First-principles data

| compound | space group | case | method | remark | result | measured |
|---|---|---|---|---|---|---|
| Ir1 Pt3 Si4 | Pm, no. 6 | - | GGA-PBE | - | formation energy -0.67 eV/atom | - |
| Co1 Ru1 Si2 | P4/mmm, no. 123 | - | r²SCAN | doubtful: it includes the strain energy of another functional's geometry | formation energy -0.43 eV/atom | - |
| S4 Te1 Zn5 | R3m, no. 160 | - | GGA-PBE | - | volume 22.5 Å³/atom | - |
| Co1 Fe2 Ni2 Pd3 | Pmmm, no. 47 | - | MACE-MPA-0 (machine-learned potential) | - | shear modulus (Hill average) 82.03 GPa; Young's modulus (Hill average) 213.0 GPa | - |
| Au1 Cu6 | R-3m, no. 166 | -1% uniaxial deformation along [0001] | PET-OMat-S (machine-learned potential) | - | volume 12.9 Å³/atom | - |
| Nb1 Sb1 Se4 | Cmmm, no. 65 | in the SbNbS4 lattice | GGA-PBEsol | - | density of states within about 0.2 eV of the Fermi level 0.482 states/eV per atom | - |
| Ba2LiScO4 | P4/mmm | +0.5% biaxial strain in the (001) plane | RPBE | - | electron effective mass 0.54 m_e | - |
| Cd1 O4 Sn1 Zn2 | Pm, no. 6 | - | optB88-vdW | - | volume 13.9 Å³/atom | - |
| Cu2 Mg1 O3 | P3m1, no. 156 | - | GGA-PBE | doubtful | magnetic moment 0.11 μB/atom | - |
| Br4 Cd3 Cl2 | P-1, no. 2 | biaxially strained by -3.6% in the (100) plane | DFT-LDA | doubtful | hole mass (harmonic mean over directions) 1.042 m_e | - |
| Ag1 Bi1 Pt1 Rh1 | F-43m, no. 216 | - | MACE-MPA-0 (machine-learned potential) | - | lowest optical phonon at the zone centre (negative if imaginary) 80.41 cm⁻¹ | - |
| Mg1 Se2 Zn1 | R-3m, no. 166 | - | HSE06@PBE | - | calculated band gap 1.14 eV | - |
| Pt2S3Se | P3m1 | - | PBE+D3(BJ) | - | density 8.190 g/cm³; mean distance to the nearest neighbour 2.416 Å; lattice constant a 3.595 Å; lattice constant c 10.24 Å; mean distance from the Pt site to its 6 nearest neighbours 2.422 Å | - |
| Nb1 O4 Y1 | P21, no. 4 | - | GGA-PBEsol | - | volume 11.8 Å³/atom | Nb1 O4 Y1 (C2/c): volume = 12.22 Å³/atom (diffraction) |
| Cl1 Co1 Ni1 P1 | P3m1, no. 156 | - | GGA-PBE | doubtful | density of states within about 0.2 eV of the Fermi level 0.345 states/eV per atom; spin polarisation near the Fermi level -15.14 % | - |
| Ge6 Pb1 Si5 | Pmm2, no. 25 | - | GGA-PBEsol | - | formation energy 0.09 eV/atom | - |
| Ca1 Cd1 F4 | P4/nmm, no. 129 | - | PET-MAD-S 1.6+D3(BJ) (machine-learned potential) | - | volume 13.6 Å³/atom | - |
| Cd1 Cl1 Mg1 P1 | Pmm2, no. 25 | - | PET-OMat-S (machine-learned potential) | - | volume 27.4 Å³/atom | - |
| N2 O1 Si2 | Cmc21, no. 36 | biaxially strained by +1% in the (001) plane | GGA-PBE | - | lattice constant a 9.056 Å; lattice constant b 5.605 Å; lattice constant c 4.882 Å; density 2.685 g/cm³; mean distance to the nearest neighbour 1.682 Å; shortest distance from Si to its first shell of neighbours 1.646 Å | N2 O1 Si2 (Cmc21): a = 8.871, b = 5.491, c = 4.85 Å (diffraction, on the paper's own axes); unstrained N2 O1 Si2 (sinoite, Cmc21): density = 2.84 g/cm³ (calculated density) |
| RbP2BiSe6 | P21 | - | PBE+D3(BJ) | doubtful: it includes the strain energy of another functional's geometry | formation energy -0.39 eV/atom | - |
| Ce2 Sb1 | I4/mmm, no. 139 | - | GGA-PBE | - | formation energy -0.75 eV/atom | - |
| Ge3 Se1 Sn1 Te3 | Cm, no. 8 | biaxially strained by +1% in the (001) plane | GGA-PBE | - | lattice constant a 14.35 Å; lattice constant b 4.274 Å; lattice constant c 7.605 Å; density 5.814 g/cm³; mean distance to the nearest neighbour 2.831 Å; shortest distance from Te to its first shell of neighbours 2.847 Å | - |
| N2 V1 W1 | R-3m, no. 166 | - | GGA-PBEsol | doubtful | density of states within about 0.2 eV of the Fermi level 0.740 states/eV per atom; mean Fermi velocity 4.676 10⁵ m/s | - |
| Ag2 S1 | Pn-3m, no. 224 | - | r²SCAN | - | density 5.271 g/cm³; mean distance to the nearest neighbour 2.332 Å; lattice constant a 5.385 Å; mean distance from the Ag site to its 2 nearest neighbours 2.332 Å | Ag2 S1 (β, acanthite, P21/c): density = 7.326 g/cm³ |
| BaB2ZrO6 | R-3 | - | WC | - | volume 13.0 Å³/atom | BaB2ZrO6 (R3c): volume = 13.07 Å³/atom (diffraction) |
| C2 Ga1 V1 | Cm, no. 8 | - | HSEsol | - | calculated band gap 0.74 eV | - |
| PtCuAl2 | P4/mmm | - | GGA-PBEsol | - | density of states within about 0.2 eV of the Fermi level 0.285 states/eV per atom; mean Fermi velocity 7.885 10⁵ m/s | - |
| Co2 Mo2 Ni1 Si4 | P3m1, no. 156 | biaxially strained by -3% in the (0001) plane | GGA-PBEsol | - | density of states within about 0.2 eV of the Fermi level 0.387 states/eV per atom; energy relative to the unstrained cell 25.42 meV/atom; mean in-plane stress, positive in tension -10.42 GPa | - |
| L12 CuPt3 | Pm-3m, no. 221 | - | GGA-PBEsol | - | density of states within about 0.2 eV of the Fermi level 0.803 states/eV per atom | - |
| C2 N2 Nb1 W3 | Pmm2, no. 25 | biaxially strained by -2% in the (001) plane | PET-OMat-S (machine-learned potential) | - | energy relative to the unstrained cell 22.26 meV/atom; mean in-plane stress, positive in tension -17.17 GPa | - |
| TaWO4 | P-6m2 | - | rev-vdW-DF2 | - | volume 12.0 Å³/atom | - |
| LiNi3Cu3Sn | Amm2 | -1.6% biaxial strain in the (100) plane | r²SCAN | - | volume 12.0 Å³/atom | - |